Within r²SCAN, Ca2LaAgF8 [I4/mmm] is found to have a volume of 14.6 Å³ per atom.
Measurements on GaAsO4 (P3121) find a volume of 13.61 Å³/atom (173 K, diffraction). gallium(III) arsenate [No. 13] was studied in r²SCAN, where its volume equals 9.3 Å³ per atom.
Within r²SCAN, bismuth cobaltate [No. 62] is found to have a volume of 10.9 Å³ per atom.
In experiments on KLiTe (P4/nmm), the volume is 30.12 Å³/atom (diffraction). Within r²SCAN, KLiTe [No. 129] is found to have a volume of 30.1 Å³ per atom.
F6LiRu [No. 148] was studied in r²SCAN, where its volume equals 12.3 Å³ per atom.
Within HSEsol, HgMg2Te3 [No. 44] is found to have a volume of 33.3 Å³ per atom.
RhPBr2 [C2/m] was studied in HSE06+D3, where its volume equals 22.4 Å³ per atom.
Bi2SeS2 [R-3m] was studied in rev-vdW-DF2, where its volume equals 27.2 Å³ per atom.
Within r2SCAN+rVV10, NaBa2O [Cmme] is found to have a volume of 44.4 Å³ per atom.
Ca3Fe2O12Re2 [No. 1] was studied in r²SCAN, where its volume equals 11.7 Å³ per atom.
Experiment gives Cu2O (Pn-3m) a volume of 12.96 Å³/atom (diffraction). cuprite (dicopper oxide) was studied in r2SCAN+rVV10, where its volume equals 12.6 Å³ per atom.
When SrSeO4 (P21/c) is measured, the volume is 14.52 Å³/atom (diffraction). SrSeO4 [P21/c] was studied in HSE06+D3, where its volume equals 14.2 Å³ per atom.